Simulation summary

1. RbMgCsF4 (I4mm): RPA@r2SCAN heat of formation -3.34 eV/atom
2. K3VO4 (Imm2): DFT (LDA) theoretical E_gap 3.24 eV
3. Cs2NaLiSe2 (P-4m2): DFT (PBEsol) (remark: without LO-TO splitting) highest phonon wavenumber at q = 0 (without LO–TO splitting) 273 1/cm
4. HfSn3O8 (C2/m): PET-OMAD-S (machine-learned potential) isotropic shear modulus μ (Hill approximation) 73.54 GPa, Hill-averaged Young's modulus 195.6 GPa, Poisson's ratio (Hill) 0.330, polycrystalline longitudinal sound velocity 6.216 km/s, isotropic aggregate VS 3.133 km/s, Debye temperature derived from elastic moduli 453.9 K
5. Fe5CoAl3Si3 (Imm2): MACE-MPA-0 (machine-learned potential) incompressibility 250 GPa
6. A15 Nb3Rh, (111) plane strained biaxially by +2%: hybrid DFT (HSE06) volume 17.1 A^3/atom [measured: unstrained Nb3Rh (Pm-3n): volume 16.73 Å³/atom (diffraction)]
7. In3Al2As3Sb2 (R3m), (10-10) plane strained biaxially by +3%: DFT (r2SCAN) lowest zone-centre optic mode frequency (negative when imaginary) 30.82 1/cm
8. Ni6Ge2Si (P-62m): DFT (r2SCAN) DOS near EF (about ±0.2 eV) 0.296 states/eV per atom